Computed values

revPBE run on NbVC (#156) finished: calculated VBM–CBM gap = 0.0 eV
PBE run on 3C-SiC (#216), +2.4% uniaxial strain along [110] finished: calculated VBM–CBM gap = 1.1 eV; vs measured: unstrained SiC (3C, F-43m): band gap 2.36 eV (300 K)
HSE06 run on BaSr3S4 (Pm-3m) finished: calculated VBM–CBM gap = 3.2 eV
GW (G₀W₀@PBE) run on half-Heusler HfPdSn finished: calculated VBM–CBM gap = 0.7 eV
HSE06@PBE run on RbYS₂ (#166), +0.8% biaxial strain in the (0001) plane finished: calculated VBM–CBM gap = 3.4 eV; vs measured: RbYS2 (R-3m): band gap 4.04 eV (doped, band edge in photoluminescence excitation)
rev-vdW-DF2 run on 2H-ZnS finished: calculated VBM–CBM gap = 2.2 eV; vs measured: band gap 3.91 eV (2H, 2 K, gap at Gamma)
HSE06@PBE run on α-BeO, -1% biaxial strain in the (0001) plane finished: calculated VBM–CBM gap = 9.7 eV; vs measured: unstrained BeO (P63mc): band gap 10.5 eV (300 K, average over anisotropy)
PBE run on RbBr (#225), on the lattice of KBr finished: calculated VBM–CBM gap = 4.5 eV; vs measured: unstrained RbBr (Fm-3m): band gap 7.7 eV (single crystal)
r2SCAN run on rock-salt ScAs (#225), -1% biaxial strain in the (001) plane finished: calculated VBM–CBM gap = 0.0 eV; vs measured: unstrained ScAs (Fm-3m): band gap 0 eV (metallic, no gap)
HSE06 run on ScAl3N4 (P3m1) finished: calculated VBM–CBM gap = 4.4 eV
RPBE run on AlB2-type MgB₂ (#191), -1.5% uniaxial strain along [11-20] finished: calculated VBM–CBM gap = 0.0 eV; vs measured: unstrained MgB2 (P6/mmm): band gap 0 eV (a metal, no gap)
HSE06@PBE run on SnSi₃ (#115) finished: calculated VBM–CBM gap = 0.7 eV
GW (G₀W₀@PBE) run on antifluorite Li₂Se, -1% uniaxial strain along [111] finished: calculated VBM–CBM gap = 4.4 eV
r2SCAN run on marcasite FeTe₂ finished: calculated VBM–CBM gap = 0.4 eV; vs measured: band gap 0.92 eV (marcasite, polycrystal, thermal gap, from data above 600 K)
HSE06@PBE run on CaCN2 (R-3m), +3% uniaxial strain along [0001] finished: calculated VBM–CBM gap = 5.0 eV
LDA run on rhombohedral GeTe finished: calculated VBM–CBM gap = 0.3 eV; vs measured: optical gap 0.8 eV (crystalline, approximate absorption edge, probably Burstein-shifted above the true gap)
HSE06@PBE run on CuAu-ordered InGaP2 (P-4m2), +2% biaxial strain in the (001) plane, other dimensions held finished: calculated VBM–CBM gap = 1.5 eV; vs measured: unstrained InGaP2 (alloy, F-43m): band gap 1.9 eV (295 K)
WC run on NiCoSi₂ (#123), on the lattice of RuCoSi2 finished: calculated VBM–CBM gap = 0.0 eV
PBE run on zinc-blende BP (F-43m) finished: calculated VBM–CBM gap = 1.3 eV; vs measured: band gap 2.0 eV (298 K)
AM05 run on YGaN₂ (#115) finished: calculated VBM–CBM gap = 0.4 eV
PBEsol run on LaVO4 (I41/amd), on the lattice of LuVO4 finished: calculated VBM–CBM gap = 3.0 eV; vs measured: unstrained LaVO4 (monoclinic monazite, P21/c): band gap 3.5 eV (powder)
PBE run on WC-type NbN finished: calculated VBM–CBM gap = 0.0 eV; vs measured: NbN (δ, cubic, Fm-3m): band gap 0 eV (a metal, no gap)
GW (G₀W₀@PBE) run on CaBe2As2 (P-3m1) finished: calculated VBM–CBM gap = 1.4 eV
PW91 run on calcite (CaCO₃), +1.6% biaxial strain in the (0001) plane, other dimensions held finished: calculated VBM–CBM gap = 5.0 eV